Computed values

In experiments on LaSeF (P63/mmc), the band gap is 2.81 eV (powder, diffuse reflectance).
Q: What does HSE06 give for LaSeF [P63/mmc]?
A: The calculated smallest valence-to-conduction band separation at the same k-point is 2.62 eV, the density ρ is 6.21 g/cm³ and the E_hull (compound itself excluded from the hull) is -10 meV/atom.

Experiment gives Sr2RuH6 (Fm-3m) a density of 4.25 g/cm³ (fluorite-type metal lattice).
Q: What does r²SCAN give for Sr2RuH6 [Fm-3m]?
A: The density ρ is 4.29 g/cm³, the E_hull (compound itself excluded from the hull) is -260 meV/atom and the E_coh per atom is 3.36 eV atom⁻¹.

Q: What does GW (G0W0 from r²SCAN) give for Cs3Sn2Br7 [I4/mmm] (start: r²SCAN)?
A: The calculated energy gap is 2.03 eV.

Task: estimate the r²SCAN result for TlMn2SbTe [P4/nmm].
Answer: maximum local moment m_max 4.20 μ_B, magnetic polarization J 0.00 T, absolute spin polarisation at the Fermi level 0.0 % and energetic preference for ferromagnetism over the lowest-lying alternative ordering -267 meV per magnetic atom

Q: What does r²SCAN give for Sr2Sb [I4/mmm]?
A: The density ρ is 4.35 g/cm³, the E_hull (compound itself excluded from the hull) is 30 meV/atom, the E_coh per atom is 3.10 eV atom⁻¹ and the total DOS at the Fermi energy is 0.28 per eV per atom.

Task: estimate the r²SCAN+U result for FeCa4O5 [C2/m].
Answer: formation energy from the elements -2.89 eV atom⁻¹

Task: estimate the r²SCAN+rVV10 result for CaPbTe2 [P4/mmm].
Answer: mean atomic volume 33.2 Å^3/atom

Task: estimate the r²SCAN result for Cu3BaO4 [Cmmm].
Answer: maximum local moment m_max 0.57 μ_B and magnetic polarization J 0.00 T